First-principles data

formula; symmetry; case; theory; result; measured
intermetallic WPt2Al; P4/mmm; cell parameters taken from WRh2Al; PBEsol; calculated energy band gap 0.0 eV; -
4H-zinc monosulfide; -; +0.5% strain applied along the [0001] axis; vdW-DF; "energy difference ΔE with respect to the unstrained lattice 0.207 meV per atom; uniaxial normal stress (compression negative) 0.626 GPa"; -
AlInNi2Pt2Ti2; P-4m2; +0.5% strain applied along the [001] axis; r2SCAN; lowest ω_opt(Γ) (< 0 if imaginary) 66.55 cm-1; -
BaSi2; P4332; -; LDA; volume per atom 24 Å³/atom; BaSi2 (P-3m1): volume = 25.20 Å³/atom (diffraction)